Simulation summary

GGA-PBEsol run on Y2ZnIn3 (space group Cm) finished: mean first-shell distance ⟨R⟩ for the Y site = 3.400 Å
r²SCAN run on aluminum diboride (AlB2) (space group #191), [0001] axis strained uniaxially by +1% finished: near-Fermi-level density of states (DOS, window half-width ≈ 0.2 eV) = 0.118 states/eV per atom, ΔE vs. the undeformed cell = 1.196 meV/atom, uniaxial stress σ (positive in tension) = 3.857 GPa
GGA-PBEsol run on RhCu5 (space group #155) finished: single-crystal elastic constant C33 = 312.2 GPa, single-crystal elastic constant C44 = 46.83 GPa, direction-averaged ω_p = 4.716 eV, unscreened plasma energy in the basal plane = 4.883 eV, Drude ħω_p (c-axis component) = 4.364 eV, product of resistivity and electron mean free path, averaged over directions = 10.64 10⁻¹⁶ Ω m²
vdW-DF-cx run on SrV2PdSe8 (space group P-3) finished: E_form = -0.62 eV per atom
PET-OMat-S (machine-learned potential) run on PtAg (space group #221) (remark: without LO-TO splitting) finished: ω_max(Γ) = 165 cm^-1
PET-MAD-S 1.6 (machine-learned potential) run on TaWN2 (space group Pmn21) finished: E_form = -0.53 eV per atom
LDA run on Ca2CuO2F2 (space group I4/mmm) (remark: without LO-TO splitting) finished: ω_max(Γ) = 738 cm^-1
r²SCAN run on K2NaIrH6 (space group Fm-3m), +0.8% biaxial strain in the (110) plane (remark: without LO-TO splitting) finished: ω_max(Γ) = 2030 cm^-1
SG4 run on Zr2CuZn6 (space group #191), in the unit cell of Zr2AgZn6 finished: near-Fermi-level density of states (DOS, window half-width ≈ 0.2 eV) = 0.483 states/eV per atom
GGA-PBEsol run on ordered Hf0.25Zr0.75N (space group #221) finished: wavenumber of the lowest-lying optical phonon at the Brillouin zone centre (negative if imaginary) = 166.6 cm^-1, electron-phonon coupling constant λ = 0.673, electronic mean free path ℓ at room temperature = 6.271 nm
MS2 run on magnesium gallium selenide (MgGa2Se4) (space group #121) finished: calculated minimum direct band gap = 1.657 eV [observed: MgGa2Se4 (defect chalcopyrite-like, tetragonal, I-4): band gap = 2.96 eV (powder, 300 K, UV-Vis-NIR diffuse reflectance)]
r²SCAN run on SrMgCdN2 (space group #107) finished: E_form = -0.26 eV per atom
optPBE-vdW run on BaRuF6 (space group #166) finished: single-crystal elastic constant C44 = 11.91 GPa, largest local spin magnetic moment μ_spin = 1.534 μB, ν_VRH = 0.361, longitudinal wave speed c_L in a polycrystal = 4.003 km/s, transverse acoustic velocity v_T in polycrystalline form = 1.869 km/s, θ_D from elastic constants = 253.9 K
PBEsol+D3 run on Rb2AuH5 (space group I4mm), on the lattice of Cs2AuH5 finished: calculated band gap E_g = 1.87 eV
PET-MAD-S 1.6 (machine-learned potential) run on Zn7Se3Te4 (space group #160) finished: E_form = -0.69 eV per atom
WC run on Y2TaVO8 (space group #119) (remark: doubtful: it includes the strain energy of another functional's geometry) finished: enthalpy of mixing ΔH_mix from the I41/amd end members YVO4 and YTaO4 = 2.122 meV/atom
mBJ run on ordered Ge0.5Si0.5O2 (space group #65) finished: calculated minimum direct band gap = 4.949 eV
LDA run on Ba2NBr (space group #166) finished: calculated minimum direct band gap = 0.997 eV
LDA run on MgPd2Sb (space group #225) finished: bulk modulus K = 134 GPa
HSE run on VTaGe4 (space group C2/m), at 5 GPa finished: wavenumber of the lowest-lying optical phonon at the Brillouin zone centre (negative if imaginary) = 141.8 cm^-1
MACE-MPA-0 (machine-learned potential) run on ZrPtZn2 (space group #63) (remark: doubtful: it relaxed to a cell whose proportions differ from the given one's by over 8%) finished: E_form = -0.62 eV per atom
GGA-PBEsol run on Cs2MnCl4Br2 (space group #139) (remark: without LO-TO splitting) finished: ω_max(Γ) = 337 cm^-1
RS-DDH run on selenium (Se) (space group #154) finished: calculated band gap E_g = 2.38 eV [observed: Se (hexagonal tellurium structure): band gap = 1.8 eV (298 K)]
CHGNet 0.3.0 (machine-learned potential) run on yttrium nickel borocarbide (YNi2B2C) (space group #139), +2.4% biaxial strain in (100), no Poisson relaxation finished: ΔE vs. the undeformed cell = 10.90 meV/atom, mean in-plane stress σ_∥ (positive = tensile) = 6.907 GPa